PBEsol gives $\mathrm{Zr_{Y}}$ (next to 4 P) in Y$_4$AsP$_2$ [#11] (1/16 substitution) a density of states within about 0.4 eV of the Fermi level of 0.580 states/eV per atom. BLYP predicts that ScHfMo$_4$ [#216] has a density of states within about 0.4 eV of the Fermi level of 0.844 states/eV per atom. WC predicts that a (001)-oriented slab of Fe$_3$Co$_4$ (roughly 10 Å in thickness, corresponding to a {100} face of the cubic parent) has a density of states within about 0.2 eV of the Fermi level of 0.480 states/eV per atom, a spin polarisation near the Fermi level of -34.75 % and a largest spin moment on one atom of 2.687 μB. PET-OMat-S (machine-learned potential) gives a neutral Se vacancy in CoPSe [P213] (48-atom cell, from the pure elements) a defect formation energy of 2.90 eV. HSE06 gives the BaPt$_4$Si$_4$(001) surface [#87] (4.6 Å thick film) (remark: doubtful: it includes the strain energy of another functional's geometry) a surface energy of 1.13 J/m². r2SCAN predicts that the CsClF$_6$(11$\bar{2}$0) surface [#166] (8.6 Å thick film) has an electron affinity of 4.90 eV. r2SCAN predicts that $\mathrm{Br_{O}}$ in zinc-blende ZnO (1/16 substitution) (remark: doubtful) has a substitution energy of 3.04 eV. B3PW91 gives $\mathrm{Pt_{V}}$ in high-pressure delta-vanadia (1/8 substitution) a calculated widest gap near the Fermi level of 2.016 eV, a calculated gap between filled and empty levels of 2.016 eV, a net spin moment of the cell of 1 μB and a largest spin moment on one atom of 0.600 μB. In experiments on undoped V2O5 (orthorhombic Pmmn), the optical gap is 2.08 eV (powder, 300 K, UV-vis diffuse reflectance). r2SCAN predicts that $\mathrm{Va_{Fe}}^{×}$ (site 4 of 4) in Fe$_5$Ni$_3$B$_4$ [#38] (36-atom simulation cell) has a density of states within about 0.4 eV of the Fermi level of 0.508 states/eV per atom, a spin polarisation near the Fermi level of -47.64 %, a net spin moment of the cell of 36.34 μB and a largest spin moment on one atom of 2.833 μB. WC gives the WPd$_4$(001) surface [#87] (7.6 Å thick film) (remark: doubtful: it includes the strain energy of another functional's geometry) a surface energy of 2.52 J/m². PBEsol predicts that the Ti$_6$MoCo$_5$(001) surface [#71] (12.6 Å thick film) has a mean distance to the nearest neighbour of 2.481 Å, a distance between the film's outermost nuclei of 10.58 Å and a shortest distance between two atoms of 2.350 Å. MS-PBEl predicts that the CrRh$_2$(110) surface [#139] (9.4 Å thick film) has a work function of 4.63 eV. HSE12s predicts that $\mathrm{Hf_{Ba}}$ (20-fold site) in BaPt$_3$ [#12] (1/9 substitution) has a density of states within about 0.4 eV of the Fermi level of 0.458 states/eV per atom. WC gives NiCu3Al [Cm] a net moment of 0.03 μB per atom. PET-OMat-S (machine-learned potential) gives $\mathrm{Ce_{La}}$ in La$_2$Ni$_2$GeAs [#187] (1/8 substitution) a substitution energy of 0.14 eV. HSE06 predicts that the (11-20) surface of Hf3ZrBi2P2 [P3m1] (7.6 Å film) has a calculated band gap of 0.00 eV.